Computed values

Li2GeO3 [Cmc2_1, #36], using the Li2SiO3 cell parameters | r²SCAN | calculated band gap: 4.66 eV; vs lab value: unstrained Li2GeO3 (Cmc21): optical gap 6.0 eV